DFT results

Experiment gives ZnMoO4 (P-1) an optical gap of 3.96 eV (roughly, as the cut-off of a 2 mm thickness, at an unstated temperature, by optical transmission, on a single crystal). Within GW (G0W0 from r2SCAN), alpha-zinc molybdate is found to have a theoretical electronic band gap of 5.93 eV.
In experiments on WO2 (P21/c), the density is 10.8 g/cm³. WO2 (P63/mmc) was studied in r2SCAN+U, where its calculated density equals 9.95 g cm⁻³ and its energy above the convex hull of competing phases equals 163 meV per atom.
ScCuBaTe3 (Cmcm) was studied in HSE06, where its total magnetic moment per atom equals 0.00 μB/atom.
BeZr2Si (Amm2) was studied in r2SCAN, where its theoretical electronic band gap equals 0.00 eV.
SrPdZn2 (Cmcm) was studied in r2SCAN, for the best-conducting or the mean polarisation, where its lowest plasmon excitation energy (polarization-averaged or polarized along the best-conducting direction) equals 10.41 eV.
NiLiSb (F-43m) was studied in r2SCAN, where its calculated density equals 6.17 g cm⁻³, its energy above the convex hull of competing phases equals 83 meV per atom, its cohesive energy per atom equals 3.29 eV/atom and its N(EF) equals 0.54 per eV per atom.
Within r2SCAN, NbHfInN4 (Ima2) is found to have an enthalpy of formation of -1.07 eV/atom.
HfCu2K2Te4 (C222) was studied in r2SCAN+rVV10, where its calculated density equals 5.55 g cm⁻³, its energy above the convex hull of competing phases equals 6 meV per atom and its cohesive energy per atom equals 3.81 eV/atom.
Within r2SCAN, NiLa4N4 (I4/mmm) (element: Ni) is found to have an average Ni 2p3/2 screening shift of -0.04 eV.
Sn2GaZnBa (I4mm) (pair: Ga Zn) was studied in PET-MAD, in a cluster expansion on structures that the potential relaxed and DFT didn't, where its antisite concentration at 1000 K from a cluster expansion fitted to a machine-learned potential equals 50 % and its energy of ordering from the cluster expansion of a machine-learned force field equals 8 meV per atom.
In the lab, RbCdF3 (Pm-3m) shows a density of 4.971 g/cm³ (perovskite (cubic), 298 K, X-ray). cubic perovskite rubidium cadmium trifluoride was studied in r2SCAN, where its calculated density equals 4.92 g cm⁻³, its energy above the convex hull of competing phases equals -13 meV per atom and its cohesive energy per atom equals 3.60 eV/atom.
Within r2SCAN, Sr3RbSbO6 (R-3c) is found to have a calculated density of 5.38 g cm⁻³ and a cohesive energy per atom of 4.78 eV/atom.
RhNaKH5 (Ama2) was studied in r2SCAN, where its total magnetic moment per atom equals 0.00 μB/atom.
Within Boltzmann equation in r2SCAN, MgCs4IBr5 (Cc) (temperature: 300) is found to have an average frequency-normalised phonon linewidth at 300 K (Boltzmann transport, r2SCAN) of 8.4 %.
Within r2SCAN+rVV10, CdNaSb (P63mc) is found to have an average volume per atom of 25.6 Å³/atom.
lutetium oxyiodide (P4/ncc) was studied in r2SCAN+rVV10, where its total magnetic moment per atom equals 0.00 μB/atom.
cubic rubidium hexafluorogermanate was studied in r2SCAN (remark: without LO-TO splitting), where its ω_max(Γ) equals 604 cm^-1.
Within the Bethe-Salpeter equation (on r2SCAN's bands), Ba2PtThO6 (Fm-3m) is found to have a BSE binding energy of the lowest singlet exciton of 1.026 eV and a ΔEST of 376.1 meV.
Within r2SCAN+rVV10, BiHgLi6 (R-3m) is found to have an average volume per atom of 17.8 Å³/atom.
sodium beryllium fluoroborate (Cc) was studied in r2SCAN+rVV10, where its total (electronic + ionic) dielectric constant equals 5.8.
RuVAs (F-43m) was studied in PBEsol, where its average volume per atom equals 15.6 Å³/atom.
As measured, VKOF4 (P21/c) has a highest zone-centre phonon of 1019 cm⁻¹ (Raman). VKOF4 (Pna21) was studied in r2SCAN (remark: without LO-TO splitting), where its ω_max(Γ) equals 1061 cm^-1.
Cr2NiCuO6 (R3) was studied in r2SCAN+U, where its average volume per atom equals 9.5 Å³/atom.
When ThC2 (monoclinic, C2/c) is measured, the density is 8.96 g/cm³. thorium dicarbide (I4/mmm) was studied in PBEsol, where its calculated density equals 9.50 g cm⁻³ and its N(EF) equals 0.45 per eV per atom.